First-principles data

intermetallic Mn$_5$Rh$_6$Ga in Cmmm | DFT-r2SCAN | calculated band gap: 0.00 eV
AgZr2(PO4)3 in R-3c | DFT-HSE06 | calculated band gap: 5.77 eV
Bi$_2$OSe$_2$ in C2/m | r²SCAN+D4 | calculated band gap: 1.18 eV
zirconium tin oxide ZrSnO$_4$ in C2/c | r²SCAN+rVV10 | calculated band gap: 4.04 eV
orthorhombic perovskite calcium zirconate | r²SCANh | calculated band gap: 5.47 eV
ordered ZnGe$_{0.125}$Si$_{0.875}$Sb$_2$ in I$\bar{4}$ | HSEsol | calculated band gap: 0.94 eV
AlTeI in Pnnm | DFT-HSE06 | calculated band gap: 3.06 eV
Y2RhGa8 in P4/mmm | DFT-r2SCAN | calculated band gap: 0.00 eV
AsN$_9$ in P2$_1$/c | DFT-HSE06 | calculated band gap: 4.52 eV
Hg$_2$CdTe$_2$Se in Cmc2$_1$ | HSE06+D3 | calculated band gap: 0.56 eV
Pb$_2$HgO$_2$I$_2$ in C2/m | DFT-HSE06 | calculated band gap: 2.61 eV
silver indium telluride in I$\bar{4}$2d | DFT-HSE06 | calculated band gap: 0.95 eV [measured: band gap 0.96 eV (chalcopyrite)]
HfPdSi in Pnma | DFT-r2SCAN | calculated band gap: 0.00 eV
strontium zirconium oxide Sr$_3$Zr$_2$O$_7$ in I4/mmm | DFT-HSE06 | calculated band gap: 4.78 eV
Pr$_2$H$_4$Te in R$\bar{3}$m | DFT-HSE06 (remark: 4f levels left out) | calculated band gap: 1.99 eV
sodium aluminum telluride NaAlTe$_2$ in I4/mcm | r²SCAN+rVV10 | calculated band gap: 1.72 eV
silver magnesium aluminum oxide AgMg$_8$Al$_{15}$O$_{32}$ in R$\bar{3}$m | DFT-HSE06 | calculated band gap: 2.40 eV
Bi$_{24}$RuAs$_7$S$_{48}$ in P1 | DFT-HSE06 | calculated band gap: 1.27 eV
barium neodymium indium oxide BaNdInO$_4$ in P2$_1$/c | DFT-HSE06 (remark: 4f levels left out) | calculated band gap: 4.18 eV
PrCuAs2 in P4/nmm | r²SCAN+rVV10 (remark: 4f levels left out) | calculated band gap: 0.00 eV
cesium silver copper selenide Cs$_{16}$AgCu$_{15}$Se$_{16}$ in C2/m | HSEsol | calculated band gap: 2.44 eV
YAlO3 in Pnma | DFT-HSE06 | calculated band gap: 7.35 eV
calcium magnesium nitride in P$\bar{3}$m1 | GW (G0W0 from r²SCAN) | calculated band gap: 3.82 eV [measured: band gap 3.25 eV (powder, optical reflectance)]
bismuth tin selenide Bi$_2$Sn$_2$Se$_5$ in P$\bar{3}$m1 | DFT-HSE06 | calculated band gap: 0.59 eV
USnO in P4/nmm | HSE06+D3 | calculated band gap: 0.00 eV
Cu3AsSe2S2 in C2 | r²SCANh | calculated band gap: 0.44 eV
Bi3InTe6 in R-3m | DFT-HSE06 | calculated band gap: 0.00 eV
Ruddlesden-Popper strontium orthotitanate in I4/mmm | DFT-HSE06 | calculated band gap: 3.57 eV [measured: band gap 3.25 eV (powder, photoelectrochemical photocurrent spectrum)]
calcium tellurite in Pca2$_1$ | DFT-HSE06 | calculated band gap: 4.80 eV
lutetium hafnium nitride LuHfN$_2$ in R$\bar{3}$m | DFT-r2SCAN | calculated band gap: 0.00 eV
NiZr$_4$O$_3$(PO$_4$)(P$_2$O$_7$)$_3$ in P1 | DFT-HSE06 | calculated band gap: 2.11 eV
Cd4Te3S in P-43m | DFT-HSE06 | calculated band gap: 1.45 eV